DFT results

| compound | symmetry | case | method | remark | result | experiment |
|---|---|---|---|---|---|---|
| Zr2SnS5Se | P3m1, No. 156 | - | rVV10 | - | lowest optical phonon at the zone centre (negative if imaginary) 23.57 cm⁻¹ | - |
| IrRhPt10 | I4/mmm, No. 139 | - | PET-OMAD-S (machine-learned potential) | without LO-TO splitting | highest zone-center phonon 211 cm⁻¹ | - |
| Cd4S2SeTe | I-42m | - | r2SCAN | - | density 5.246 g/cm³; mean distance to the nearest neighbour 2.612 Å; lattice constant a 6.118 Å; lattice constant c 12.19 Å; mean distance from the Cd site to its 4 nearest neighbours 2.649 Å | - |
| MgCoGa | I4mm | on the lattice of MgRuGa | LDA | - | density of states within about 0.2 eV of the Fermi level 0.597 states/eV per atom; mean Fermi velocity 3.813 10⁵ m/s; spin polarisation near the Fermi level -3.87 %; largest spin moment on one atom 0.603 μB | - |
| Mg2AlSn | I4/mmm, No. 139 | - | PBEsol | - | formation energy -0.07 eV per atom | - |
| ε1-Cu3Ge | Pmmn | +1% biaxial strain in the (010) plane | PET-OMAD-S (machine-learned potential) | without LO-TO splitting | highest zone-center phonon 220 cm⁻¹ | - |
| InGeGaTe3 | C2, No. 5 | - | PBEsol | - | density of states within about 0.4 eV of the Fermi level 0.392 states/eV per atom | - |
| BeCd3Se2Te2 | Fmm2, No. 42 | - | HSE06 | doubtful: it includes the strain energy of another functional's geometry | formation energy -0.64 eV per atom | - |
| Zr2RuRh | Fm-3m, No. 225 | - | r2SCAN | - | density of states within about 0.2 eV of the Fermi level 0.760 states/eV per atom; mean Fermi velocity 4.210 10⁵ m/s; shear modulus (Hill average) 43.82 GPa; Young's modulus (Hill average) 121.8 GPa; elastic constant C11 224.2 GPa; elastic constant C12 163.9 GPa | - |
| Tl3H2F | Immm | at 1.5 GPa | TASK | - | density of states within about 0.2 eV of the Fermi level 0.041 states/eV per atom | - |
| Ga3B2Sb5 | R3m, No. 160 | - | PET-OMat-S (machine-learned potential) | - | volume 25.0 Å³ per atom | - |
| L12 NbZn3 | - | - | PBEsol | without LO-TO splitting | highest zone-center phonon 249 cm⁻¹ | - |
| WRh2Al | P4/mmm | - | PET-MAD-S 1.6 (machine-learned potential) | - | formation energy -0.60 eV per atom | - |
| LiHgSBr | P3m1, No. 156 | - | LDA | - | bulk modulus 41 GPa | - |
| NbMoNi4Si6 | Pm, No. 6 | - | r2SCAN | - | density of states within about 0.4 eV of the Fermi level 0.380 states/eV per atom; highest zone-centre vibration of the computed cell 391.2 cm⁻¹ | - |
| In2Sb2S3Se3 | R3m, No. 160 | -1% biaxial strain in the (0001) plane | r²SCAN+D3(BJ) | - | lattice constant a 3.895 Å; lattice constant c 56.11 Å; density 5.448 g/cm³; mean distance to the nearest neighbour 2.672 Å; shortest distance from Sb to its first shell of neighbours 2.646 Å; longest distance from Sb to its first shell of neighbours 2.977 Å | - |
| KLaO2 | R-3m, No. 166 | at 5 GPa | PBEsol | - | volume 17.1 Å³ per atom | KLaO2 (R-3m) at ambient pressure: volume 18.49 Å³/atom (diffraction) |
| hexagonal VB2 | - | +3% uniaxial strain along [0001] | HSE06 | - | computed band gap 0.00 eV | unstrained VB2 (P6/mmm): band gap 0 eV (a metal, no gap) |
| L12 Fe3Ge | - | +1.6% biaxial strain in the (001) plane, other dimensions held | LAK | - | magnetic moment 2.02 μB per atom | unstrained Fe3Ge (cubic, Pm-3m): saturation moment per atom 1.65 μB |
| K4InI3Br2 | C2/m | +3% uniaxial strain along [010] | HSE06 | - | computed band gap 3.46 eV | - |
| NbNi2Cu | P4/mmm, No. 123 | on the lattice of NbIr2Cu | TPSS | - | density of states within about 0.2 eV of the Fermi level 1.502 states/eV per atom; mean Fermi velocity 1.656 10⁵ m/s; spin polarisation near the Fermi level 50.17 %; largest spin moment on one atom 0.501 μB | - |
| In5AlP4Sb2 | P3m1, No. 156 | -0.75% uniaxial strain along [1-100] | PBEsol | - | lowest optical phonon at the zone centre (negative if imaginary) 24.00 cm⁻¹ | - |
| Ba4N2FBr | R-3m, No. 166 | - | PBEsol | - | lowest optical phonon at the zone centre (negative if imaginary) 22.20 cm⁻¹ | - |
| Ca4AuCu | I422, No. 97 | +1% biaxial strain in the (001) plane | r2SCAN | - | lattice constant a 7.303 Å; lattice constant c 6.618 Å; density 3.960 g/cm³; mean distance to the nearest neighbour 3.148 Å; shortest distance from Cu to its first shell of neighbours 3.148 Å; longest distance from Cu to its first shell of neighbours 3.309 Å | - |